AuAg [P-6m2], neutral Au-on-Ag antisite, 36-atom cell, Ag-rich / DFT (PBE) / formation energy: 0.05 eV
BiSbSe<sub>3</sub> [C2/m, monoclinic] / PBEsol+D3 / calculated band gap: 0.00 eV
γ-Nb4N3 [I4/mmm] / DFT (PBEsol) / lattice constant a: 4.359 Å / lattice constant c: 8.582 Å / density: 8.425 g/cm³ / mean distance to the nearest neighbour: 2.155 Å / shortest distance between two atoms: 2.145 Å [measured: a = 4.386, c = 8.683 Å (γ); NbN0.75 (alloy, tetragonal, I4/mmm): density 8.32 g/cm³ (300 K, 42.9 at.% N)]
B19 MoIr [Pmma], (001) surface, 9.6 Å film / DFT (PBEsol) / surface energy: 2.83 J/m²
TiSnSe<sub>4</sub> [Imma, orthorhombic], (110) facet, slab thickness = 10.4 Å / DFT (PBEsol) / surface energy: 0.28 J/m²
argutite (GeO<sub>2</sub>), (100) facet, slab thickness = 4.4 Å / r2SCAN meta-GGA / electron affinity: 5.77 eV
Ti2P [P31m], S substituting for P (site 2 of 2), 1 in 9 / LAK (remark: doubtful) / density of states within about 0.4 eV of the Fermi level: 0.722 states/eV per atom
Pt<sub>5</sub>Rh<sub>3</sub> [I4/mmm, tetragonal], point defect Va<sub>Pt</sub><sup>×</sup> (next to 8 Pt and 4 Rh), periodic cell with 32 atoms / DFT (PBEsol) / mean outward shift of the defect site's first shell of neighbours: -0.059 Å / largest shift of a host atom: 0.075 Å
ScYN<sub>2</sub> [P3m1, trigonal], point defect Ca<sub>Sc</sub> (site 2 of 3), 1 out of 9 / DFT (PBE) / lattice constant a: 3.356 Å / lattice constant c: 16.39 Å / mean distance from the doped site to its 6 nearest neighbours: 2.449 Å / change in volume per atom: 1.539 %
CaZrNP [R3m, rhombohedral], (11-20) facet, slab thickness = 5.3 Å / DFT (PBE) / surface energy: 1.03 J/m²
wurtzite CdO, (10-10) facet, slab thickness = 12.4 Å / r2SCAN meta-GGA / calculated band gap: 0.44 eV [measured: bulk CdO (Fm-3m): optical gap 2.5 eV (direct)]
ZrNCl [R-3m] / r2SCAN+rVV10 / volume: 17.3 Å³ per atom [measured: volume 17.29 Å³/atom (diffraction)]
TaW [Cmmm], (010) surface, 4.6 Å film / DFT (PBE) / density of states within about 0.2 eV of the Fermi level: 1.276 states/eV per atom
C54 TiSi<sub>2</sub> [Fddd, orthorhombic], (001) facet, slab thickness = 10.6 Å / DFT (PBEsol) / surface energy: 2.12 J/m²
zinc blende GaSb, (110) facet, slab thickness = 13.2 Å / r2SCAN meta-GGA (remark: doubtful: it includes the strain energy of another functional's geometry) / surface energy: 0.56 J/m²
Al<sub>4</sub>Se<sub>3</sub>S [P3m1, trigonal], point defect Va<sub>Al</sub><sup>×</sup> (site 3 of 4), periodic cell with 32 atoms / PBE+D3(BJ) (remark: doubtful: the moment doesn't fit the electron count, so bands are partly filled on this k-mesh) / net spin moment of the cell: 0.556 μB / largest spin moment on one atom: 0.025 μB